DFT results

Calculations on Cs2K3IrO6 (C2/m) with HSE yield a calculated smallest direct gap of 1.34 eV.

With HSE, we obtain for NaSrBiO3 (P21/m) a calculated smallest direct gap of 3.47 eV, a calculated Eg (with SOC) of 3.02 eV and a calculated lowest direct bandgap including spin-orbit interaction of 3.20 eV.

Calculations on FeRhSbO6 (P-31c) with HSE yield a calculated smallest direct gap of 1.04 eV.

With HSE, we obtain for MgNiO3 (R-3) a calculated smallest direct gap of 3.15 eV and a calculated Eg (with SOC) of 3.12 eV.

With HSE, we obtain for Mg2MnNb2O8 (C2/c) a calculated smallest direct gap of 3.85 eV.

Calculations on Cs5Nb2S4Cl9 (Immm) with HSE yield a calculated smallest direct gap of 2.69 eV and a calculated Eg (with SOC) of 2.68 eV.

With HSE, we obtain for CeBeSc2N4 (Cmcm) a calculated smallest direct gap of 1.56 eV and a calculated Eg (with SOC) of 0.91 eV.

Calculations on RbSrIrCl6 (P312) with HSE yield a calculated smallest direct gap of 3.78 eV, a calculated Eg (with SOC) of 3.58 eV and a calculated lowest direct bandgap including spin-orbit interaction of 3.58 eV.

With HSE, we obtain for lanthanum(III) selenide (P2_1/m) a calculated smallest direct gap of 1.40 eV and a calculated Eg (with SOC) of 1.37 eV. Experimentally, La2Se3 (I-43d) has a band gap of 2.3 eV.

Calculations on Mn3Si2Se6 (P-31c) with r²SCAN yield a calculated smallest direct gap of 1.58 eV.

With HSE, we obtain for moschelite (HgI) (I4/mmm) a calculated smallest direct gap of 2.63 eV, a calculated Eg (with SOC) of 2.12 eV and a calculated lowest direct bandgap including spin-orbit interaction of 2.49 eV. In experiments on it, the band gap is 2.37 eV (at 300 K, by optical absorption, on a single crystal).

Calculations on gamma-indium sulfide with HSE yield a calculated smallest direct gap of 1.96 eV and a calculated Eg (with SOC) of 1.42 eV. Experimentally, In2S3 (β, I41/amd) has a smallest direct gap of 2.03 eV (300 K, optical). Experimentally, In2S3 (γ, P-3m1) has an optical gap of 1.44 eV (300 K, Sb-doped, absorption).

Calculations on Tl3Np2PuSe6 (C2/m) with HSE yield a calculated smallest direct gap of 1.97 eV.

With GW (G0W0 from r²SCAN), we obtain for AgZrF5 (Immm) a calculated smallest direct gap of 7.05 eV, a quasiparticle weight at the valence band maximum of 0.79, a QP renormalization factor Z_CBM of 0.87, a calculated Eg (with SOC) of 6.52 eV and a calculated lowest direct bandgap including spin-orbit interaction of 6.94 eV.

Calculations on Li2Ba2PuO6 (R-3m) with HSE yield a calculated smallest direct gap of 2.70 eV.

Calculations on TlMnTiTe3 (P2_1/m) with r²SCAN+rVV10 yield a calculated smallest direct gap of 0.47 eV and a calculated Eg (with SOC) of 0.32 eV.

Calculations on NaCuMgSe2 (P2/c) with r²SCAN yield a calculated smallest direct gap of 2.63 eV.

With HSE, we obtain for K2CrO3(SO4) (P2_1/c) a calculated smallest direct gap of 4.03 eV and a calculated Eg (with SOC) of 4.03 eV.

Calculations on CaMnAl4SiO3(PO4)3(OH)5 (C2/m) with HSE yield a calculated smallest direct gap of 6.21 eV.

Calculations on Rb2CrF8 (C2/m) with HSE yield a calculated smallest direct gap of 2.24 eV.

With HSE, we obtain for RbAgMnCl5 (C2/c) a calculated smallest direct gap of 1.16 eV.

With HSE, we obtain for K3Bi2ScS6 (C2/m) a calculated smallest direct gap of 2.66 eV, a calculated Eg (with SOC) of 2.05 eV and a calculated lowest direct bandgap including spin-orbit interaction of 2.09 eV.

With HSE, we obtain for K3Cu3As2 (R-3m) a calculated smallest direct gap of 2.05 eV and a calculated Eg (with SOC) of 2.02 eV.

With r²SCAN+rVV10, we obtain for Na3NdEr2Te6 (C2/m) (remark: 4f levels left out) a calculated smallest direct gap of 2.04 eV, a calculated Eg (with SOC) of 1.13 eV and a calculated lowest direct bandgap including spin-orbit interaction of 1.90 eV.